Computed values

| formula | symmetry | system | functional | energy of formation [eV/atom] | measured |
|---|---|---|---|---|---|
| Hf2Re3Ir | P6_3/mmc | - | PBEsol | -0.48 | - |
| HfIrPt2 | P4/mmm | - | r²SCAN | -1.03 | - |
| Cs5BrCl4 | Cmm2 | - | PBE | -1.91 | - |
| kagome-staircase nickel orthovanadate | - | - | r²SCAN+U | -1.90 | - |
| ZrNbNi | Pnma | - | r²SCAN | -0.16 | - |
| EuIr2As2 | I4/mmm | - | r²SCAN | -0.72 | - |
| HgTlSi7As | R3m | - | r²SCAN+rVV10 | 0.06 | - |
| cubic double perovskite Cs2NaBiI6 | - | - | r²SCAN+rVV10 | -1.22 | - |
| CaBeVN3 | Cc | - | r²SCAN | -1.23 | - |
| Nb2CoB2H | P4/mbm | - | r²SCAN | -0.55 | - |
| Li2MgGeSe4 | Pmn2_1 | - | PBE | -0.92 | - |
| Cs2SbBr2Cl4 | P4/mmm | - | r²SCAN+rVV10 | -1.57 | - |
| La(CN2)F | Cmcm | - | HSE06 | -1.77 | - |
| CoMo3N4 | P-3m1 | NSP calculation | PBE | -0.26 | - |
| Li2BaZnAs2 | C2/m | - | PBE | -0.76 | - |
| TbPdTl | P-62m | - | PBE | -0.65 | - |
| Li8Sb2O8(O2) | Pc | - | r²SCAN | -1.91 | - |
| Li15Sr2Ga2 | R-3m | - | PBEsol | -0.07 | - |
| BaPO3 | P6_3mc | - | PBE | -2.65 | - |
| Li4NbS2Cl3 | P-6m2 | - | HSE06+D3 | -1.86 | - |
| GaTaO4 (gallium tantalate) | Cmmm | - | PBEsol | -2.47 | - |
| ThReOsP2 | P4/nmm | - | r²SCAN | -0.80 | - |
| Cs2MgHgF6 | Fm-3m | - | r²SCAN+rVV10 | -2.92 | - |
| Li2RuZn3 | P-3m1 | - | r²SCAN | -0.17 | - |
| TlMnCl3 | Pnma | - | r²SCAN+U+rVV10 | -1.47 | - |
| LiSbS2 | C2/c | - | HSE06 | -0.72 | - |
| tetragonal yttrium oxychloride | - | - | rev-vdW-DF2 | -3.32 | formation enthalpy -1005 kJ/mol (powder, 298 K, solution calorimetry in 4 N HCl) |
| CsTlSnTe3 | Cmcm | - | PBE | -0.46 | - |
| Li7Ti2Ag6 | I4/mmm | - | PBEsol | -0.14 | - |
| YPt4In4 | P63/mmc | - | r²SCAN | -0.82 | - |
| La2MgAl3 | P6_3/mmc | - | r²SCAN | -0.45 | - |
| B2O3 (boron oxide) | I-42d | - | HSE06 | -2.46 | B2O3 (amorphous, vitreous): formation enthalpy -1252.2 kJ/mol (298 K) |